GdYO2 (P63/mmc), interstitial bromine (Br_i) by r²SCAN (remark: with one O atom pushed out of its site, with the framework broken) -> binding energy E_b of one inserted Br atom 0.71 eV
cubic perovskite potassium tantalum oxide, (211) face by r2SCAN+rVV10 -> surface energy 1.3 J/m²
ordered KBr0.5Cl0.5 (R-3m) by r2SCAN+rVV10 -> atomic volume 33 Å³/atom
ordered AlSb0.5As0.5 (P-4m2) by r2SCAN+rVV10 -> E_f -0.4 eV atom⁻¹
RbLiS (P4/nmm) by r2SCAN+rVV10 -> bulk modulus 29 GPa
VCr2Si6 (C222) by r²SCAN (remark: the magnetic order is undecided) -> site magnetic moment (max.) 0.44 Bohr magnetons, μ_0M 0.11 T, Fermi-level spin polarization magnitude 81 %, ferromagnetic stabilization energy relative to the lowest competing magnetic order 4 meV per magnetic atom
GaVF6 (R-3), (01-12) face by r²SCAN -> depth of the valence band maximum below the vacuum level in semilocal DFT 7.33 eV, electron affinity χ from a semilocal functional 6.22 eV
silver niobium oxide (AgNbO3) (Cmcm) by r²SCAN -> atomic volume 12 Å³/atom; vs lab value: AgNbO3 (Pbcm): volume 12.15 Å³/atom (292 K, diffraction)
alpha-strontium aluminate by a search for surface states (r2SCAN) (remark: may differ on a face or cut of like energy) -> calculated energy depth to which empty surface states extend into the bandgap 0.10 eV, calculated intrusion of filled surface bands into the bulk gap 1.06 eV, calculated total extent of surface states into the band gap 1.17 eV
Al8Ge (I4/mmm), interstitial chlorine (Cl_i) by r²SCAN -> lattice volume expansion due to a single chlorine interstitial 37.6 Å³, change in the cell's net magnetic moment due to a single chlorine interstitial 0.00 Bohr magnetons
half-Heusler NbCoSn by the study of doping limits (r2SCAN+rVV10, against HSE06's band edges) -> n-type doping limit below the conduction band minimum -0.38 eV, p-type pinning level E_pin − E_VBM 0.20 eV
Ta3MoS8 (R3m) by r2SCAN+rVV10 -> atomic volume 19 Å³/atom